{"compound": "4Hc-TaSe2", "system": "two-dimensional structure, number of layers: 3", "method": "PBE+D3(BJ)", "vacuum work function [eV]": 5.41, "lab value": "TaSe2 (P63/mmc): work function = 5.5 eV (film, 4 layers, in-situ ultraviolet photoemission)"}
{"compound": "InP", "method": "PET-MAD-S 1.6 (machine-learned potential)", "polycrystalline longitudinal elastic wave velocity vl [km s⁻¹]": 4.706, "transverse wave speed cT in a polycrystalline solid [km s⁻¹]": 2.518, "elastic-constant Debye temperature TD [K]": 283.6, "lab value": "longitudinal speed of sound = 5.13 km/s (zincblende, 300 K), transverse speed of sound = 3.103 km/s (zincblende, 300 K, one of two shear modes), Debye temperature = 321 K (zincblende, 300 K)"}